Volume, by material and method

CaB12H12 (C2/c). Calculations give 9.24 Å³/atom with r2SCAN meta-GGA. In the lab it is 9.31 Å³/atom (293 K, diffraction).

Sr5Nb5O17 (Pnnm). Calculations give 13.74 Å³/atom with r2SCAN meta-GGA and 13.7 Å³/atom with HSE06 hybrid DFT. Experiment gives 13.62 Å³/atom (295 K, diffraction).

MnP4O11 (P21/c). Calculations give 13.87 Å³/atom with r²SCAN+U. Experiment gives 13.73 Å³/atom (diffraction).

ErSeF (Pnma). Calculations give 20.57 Å³/atom with r2SCAN meta-GGA. Experiment gives 21.06 Å³/atom (diffraction).

B19 AuCd. Calculations give 19.41 Å³/atom with DFT (PBE), 18.93 Å³/atom with HSE06 hybrid DFT, 17.58 Å³/atom with DFT-LDA, 18.19 Å³/atom with DFT (PBEsol) and 18.81 Å³/atom with r2SCAN meta-GGA. Measurements give 18.27 Å³/atom (diffraction).

C14 Laves phase ZrRu2. Calculations give 16.56 Å³/atom with PET-OMat-S (machine-learned potential), 16.04 Å³/atom with DFT (PBEsol), 16.58 Å³/atom with DFT (PBE), 16.05 Å³/atom with AM05 and 16.35 Å³/atom with r2SCAN meta-GGA. In the lab it is 16.23 Å³/atom (diffraction).

C6H7NO6S2 (P-1). Calculations give 10.32 Å³/atom with r²SCAN+rVV10. Measurements give 10.71 Å³/atom (120 K, diffraction).

RhSb (Pnma). Calculations give 18.63 Å³/atom with r2SCAN meta-GGA, 19 Å³/atom with DFT (PBE), 18.41 Å³/atom with r²SCAN+rVV10, 18.24 Å³/atom with PET-OMAD-S (machine-learned potential) and 18.22 Å³/atom with DFT (PBEsol). Experiment gives 18.23 Å³/atom (diffraction) and 18.26 Å³/atom (diffraction).

C6H9ClN2O2 (C2/c). Calculations give 8.79 Å³/atom with r²SCAN+rVV10. In the lab it is 9.23 Å³/atom (220 K, diffraction).

EuAuCd (Pnma). Calculations give 24.8 Å³/atom with r2SCAN meta-GGA, 25.4 Å³/atom with DFT (PBE) and 26.31 Å³/atom with PBE+U. In the lab it is 24.91 Å³/atom (diffraction).

Hg4SiS6 (Cc). Calculations give 23.86 Å³/atom with r2SCAN meta-GGA, 23.74 Å³/atom with r²SCANh, 24.06 Å³/atom with HSE06 hybrid DFT, 23.22 Å³/atom with r²SCAN+rVV10 and 23.53 Å³/atom with AM05. Measurements give 22.96 Å³/atom (diffraction).

NaLiGe4O9 (Pca21). Calculations give 11.61 Å³/atom with r2SCAN meta-GGA and 11.68 Å³/atom with HSE06 hybrid DFT. Measurements give 11.57 Å³/atom (diffraction).